DFT results

With PET-OMAD-S (machine-learned potential), we obtain for Li2GeWO6 (R-3) an elastic constant C44 of 122.3 GPa, a Poisson's ratio (Hill average) of 0.236, a longitudinal speed of sound in a polycrystal of 6.815 km/s, a transverse speed of sound in a polycrystal of 4.006 km/s and an elastic Debye temperature of 623.4 K.
With DFT-PBE, we obtain for Gd2O2Se (P-3m1) a lattice constant a of 3.907 Å, a lattice constant c of 6.913 Å, a density of 7.733 g/cm³, a mean distance to the nearest neighbour of 2.460 Å and a mean distance from Se to its 6 nearest neighbours of 3.017 Å. Experimentally, it has a = 3.873, c = 6.854 Å (diffraction).
Calculations on a wurtzite cadmium selenide(11-20) slab (6.4 Å film) with HSE06@PBE yield an electron affinity of 3.9 eV. Experiment gives CdSe (hexagonal, P63mc) an electron affinity of 4.95 eV.
With DFT-PBEsol, we obtain for rhombohedral MgO2Zn (No. 160) a formation energy of -2.0 eV per atom.
With DFT (LDA), we obtain for a neutral Nb vacancy defect (VNb) in hexagonal MoNbS2Se2 (No. 187) (24-atom cell, from the pure elements) (remark: doubtful: it includes the strain energy of another functional's geometry) a formation energy of 6.0 eV.
With DFT-PBEsol, we obtain for a neutral Al vacancy defect (VAl) (next to 11 Al and 1 Ga) in orthorhombic Al7Ga (No. 65) (32-atom cell, Ga-rich) a formation energy of 0.8 eV.
Calculations on PtNi2 (Immm) with DFT-PBE yield a density of states within about 0.2 eV of the Fermi level of 1.523 states/eV per atom, a mean Fermi velocity of 2.612 10⁵ m/s, a spin polarisation near the Fermi level of -72.25 % and a largest spin moment on one atom of 0.708 μB.
Calculations on Ge replacing Sb (GeSb) in hexagonal CuSbSr (No. 194) (1 in 8) with DFT-PBE (remark: doubtful) yield a substitution energy of 0.8 eV.
With DFT-PBEsol, we obtain for monoclinic GeNi2PdPtSi3 (No. 6) a formation energy of -0.6 eV per atom.
Calculations on a monoclinic Bi2Na2S3Te(010) slab (No. 8) (4.2 Å film) with DFT (LDA) yield an ionization energy of 5.1 eV.
Calculations on the (0001) surface of Mn3Sn (P63/mmc) (8.5 Å film) with DFT-PBEsol yield a surface energy of 1.9 J/m².
Calculations on a 2D sheet of rhombohedral B4N3P (No. 166) (5 layers) with PBE+D3(BJ) yield a cleavage energy of 0.3 J/m².
With PET-OMat-S+D3(BJ) (machine-learned potential), we obtain for In replacing Ga (InGa) in tetragonal potassium tetrafluorogallate (KGaF4) (No. 119) (1 in 5) a substitution energy of 0.9 eV.
Calculations on Mg replacing In (MgIn) in zinc blende indium(III) arsenide (No. 216) (25% Mg) with DFT (r2SCAN) (remark: doubtful) yield a net spin moment of the cell of 0.344 μB and a largest spin moment on one atom of 0.043 μB.
Calculations on an orthorhombic HfTa3(010) slab (No. 65) (4.7 Å film) with DFT-PBE yield a calculated band gap of 0.0 eV.
Calculations on a monoclinic CdMgTe4Zn2(010) slab (No. 8) (8.8 Å film) with MACE-MPA-0 (machine-learned potential) yield a surface energy of 0.2 J/m².